Simulation summary

Q: What does DFT (LDA) give for a 2D form of InS (+1% biaxial strain in its plane)?
A: The ionization energy is 5.92 eV.

Q: What does DFT (PBEsol) give for TiRuO4 (Pmn21) (-1.5% uniaxial strain along [001])?
A: The cell volume per atom is 10.3 Å³ per atom.

Task: estimate the DFT (PBEsol) result for NaBiTiSnO6 (R3).
Answer: a 5.526 Å, lattice parameter c 13.88 Å, D_calc 6.712 g/cm3, mean nearest-neighbour distance 2.055 Å, minimum distance from Sn to its nearest neighbors 2.029 Å and maximum first-shell bond length around tin 2.112 Å

Q: What does DFT (PBE) give for fcc Au?
A: The cell volume per atom is 17.9 Å³ per atom.
In experiments on it, the volume is 16.88 Å³/atom (293 K, diffraction).

Task: estimate the HSEsol result for BaSrHf2O6 (P4/mmm).
Answer: calculated VBM–CBM gap 5.13 eV

Q: What does DFT (LDA) give for Fe2Co4InAl (R-3m) (+2.4% biaxial strain in the (0001) plane)?
A: The magnetic moment per atom is 1.28 μB per atom.

Q: What does MACE-MPA-0 (machine-learned potential) give for KFeSSe (Cc) (+1.2% biaxial strain in the (001) plane) (remark: not the ground state)?
A: The cell volume per atom is 25.7 Å³ per atom.

Task: estimate the DFT (r2SCAN) result for scheelite SrWO4 (I41/a).
Answer: cell volume per atom 14.7 Å³ per atom

Task: estimate the AM05 result for HfGeO4 (P-4m2).
Answer: cell volume per atom 10.5 Å³ per atom
Measurements on HfGeO4 (I41/a) find a volume of 10.34 Å³/atom (diffraction).

Task: estimate the DFT (PBEsol) result for ScHf2Nb (Pmm2).
Answer: formation enthalpy 0.10 eV atom⁻¹

Q: What does GW (G0W0@PBE) give for NaNO3 (R32) (+2.25% shear strain between [1-100] and [0001])?
A: The calculated direct band gap is 7.827 eV.

Task: estimate the SCAN result for InPtAgGa (F-43m).
Answer: average vF 7.508 10⁵ m/s

Q: What does RPBE give for TaWC (P3m1)?
A: The DOS within ~0.2 eV of EF is 0.340 states/eV per atom and the average vF is 6.499 10⁵ m/s.

Task: estimate the DFT (LDA) result for In2Al2SbPAs2 (P1) (P1 order with 56% unlike pairs) (remark: doubtful: it includes the strain energy of another functional's geometry).
Answer: energy relative to the Pm ordering 2.113 meV/atom

Q: What does DFT (LDA) give for a 2D form of GaSe (+1% uniaxial strain along a shortest lattice vector)?
A: The ionization energy is 5.86 eV.

Task: estimate the DFT (PBEsol) result for Cs2SBr3I3 (R3m).
Answer: formation enthalpy -0.94 eV atom⁻¹